DFT results

- ScZrGe4(010) surface (Amm2, orthorhombic), thickness t = 7.6 Å: DFT (r2SCAN) ⟨d_NN⟩ 2.617 angstrom, height difference between the highest and lowest nuclei in the film 6.507 angstrom, shortest interatomic distance d_min 2.432 angstrom
- Pd2SbTe3 (P-3, trigonal), neutral Te_{i}, 36 atoms per supercell, pure elements as reference: DFT (r2SCAN) (remark: doubtful) defect formation enthalpy ΔH_f 1.83 eV
- cesium iodate (CsIO3) (Pmn2_1, orthorhombic), (110) slab, thickness t = 15.0 Å: DFT (r2SCAN) surface energy per unit area 0.26 J/m^2
- Mg4CdZn3O8 (P3m1, trigonal), neutral Cu_{i}, 48 atoms per supercell, pure elements as reference: DFT-LDA (remark: doubtful: it includes the strain energy of another functional's geometry) defect formation enthalpy ΔH_f 2.26 eV
- Y5AuSe4(100) surface (I4/m, tetragonal), thickness t = 13.6 Å: DFT (PBEsol) surface energy per unit area 1.02 J/m^2
- Sc2RuGeSi(010) surface (C2/m, monoclinic), thickness t = 4.0 Å: HISS computed energy band gap 0.00 eV
- titanium disilicide (TiSi2) (P3_212, trigonal), Ni_{Si}, substitution level 1/18: PET-OMat-S (machine-learned potential) substitution energy 0.77 eV
- Fe2Al(110) surface (I4_1/amd, tetragonal), thickness t = 3.8 Å: hybrid DFT (HSE06) (remark: doubtful: it includes the strain energy of another functional's geometry) surface energy per unit area 1.98 J/m^2
- YbPd (Pm-3m, cubic): DFT (r2SCAN) (remark: doubtful: the average over energy may be far from the value at the Fermi level itself, and can even change the other way) D(E) averaged from about 0.4 eV below to about 0.4 eV above E_F 8.647 states/eV per atom
- La4AsTe7 (P-4m2), neutral Te interstitial, 24-atom cell: DFT (r2SCAN) (remark: doubtful) D(E) averaged from about 0.4 eV below to about 0.4 eV above E_F 0.283 states/eV per atom
- CdI2-type hafnium ditelluride, As_{Te}, substitution level 1/18: HSE06+D3(BJ) substitution energy 0.87 eV
- Sc2Ag3 (I4/mmm, tetragonal), neutral Sc_{Ag} (next to 6 Ag and 8 Sc), supercell of 25 atoms: DFT-LDA D(E) averaged from about 0.4 eV below to about 0.4 eV above E_F 0.868 states/eV per atom
- lanthanum lutetium oxide (LaLuO3) (R-3, rhombohedral), neutral La_{Lu}, supercell of 30 atoms: hybrid DFT (HSE06) computed largest gap near E_F 5.410 eV, computed occupied-unoccupied gap 5.410 eV; vs experiment: LaLuO3 (Pnma): optical gap = 5.6 eV (at an unstated temperature, on a single crystal)
- vanadium aluminum carbide (V2AlC) (R3m, rhombohedral), (11-20) slab, thickness t = 8.6 Å: mBEEF computed energy band gap 0.00 eV; vs experiment: bulk V2AlC (MAX phase): band gap = 0 eV (metallic, no gap)
- MgCdHg2S4 (P-4m2, tetragonal): r2SCAN50 computed energy band gap 3.96 eV
- Sr2MgZn(110) surface (P4/mmm, tetragonal), thickness t = 8.2 Å: DFT-LDA (remark: doubtful) D(E) averaged from about 0.2 eV below to about 0.2 eV above E_F 1.048 states/eV per atom
- TiVC2 (P6_3/mmc, hexagonal): WC D(E) averaged from about 0.2 eV below to about 0.2 eV above E_F 0.683 states/eV per atom
- HfNb2MoC4 (C2/m): DFT (PBEsol) D(E) averaged from about 0.2 eV below to about 0.2 eV above E_F 0.413 states/eV per atom, arithmetic mean of the Voigt and Reuss shear moduli 199.6 GPa, Young's modulus (Voigt–Reuss–Hill average) 492.7 GPa, ν_VRH 0.234, speed of sound (longitudinal, polycrystalline) 7.758 km s⁻¹, isotropic aggregate V_S 4.572 km s⁻¹
- Co20Al3B6 (Fm-3m): hybrid DFT (HSE06) (remark: doubtful: it includes the strain energy of another functional's geometry) formation energy from the elements -0.15 eV per atom
- chalcopyrite cadmium germanium arsenide, Ru_{Ge}, x_Ru = 10%: MGGAC computed largest gap near E_F 0.762 eV, computed occupied-unoccupied gap 0.762 eV; vs experiment: undoped CdGeAs2 (I-42d): band gap = 0.53 eV
- BaRhCu2 (R-3m), (11-20) surface, 6.4 Å film: DFT (r2SCAN) D(E) averaged from about 0.2 eV below to about 0.2 eV above E_F 0.644 states/eV per atom
- In7As3Sb4 (R3m), Sn substituting for Sb (site 4 of 4), 8.33% Sn: DFT (r2SCAN) (remark: doubtful) total spin moment m_s of the cell 0.332 μ_B, maximum atom-resolved spin moment 0.041 μ_B
- Nb2VFe (P4/mmm): DFT (PBEsol) D(E) averaged from about 0.4 eV below to about 0.4 eV above E_F 0.964 states/eV per atom, excess enthalpy over a mechanical mixture of P4/mmm Nb3Fe and P4/mmm V3Fe 5.291 meV per atom
- lead diselenide (PbSe2) (I4/mcm, tetragonal), Ge_{Se}, substitution level 1/16: hybrid DFT (HSE06) (remark: doubtful: it includes the strain energy of another functional's geometry) substitution energy 1.83 eV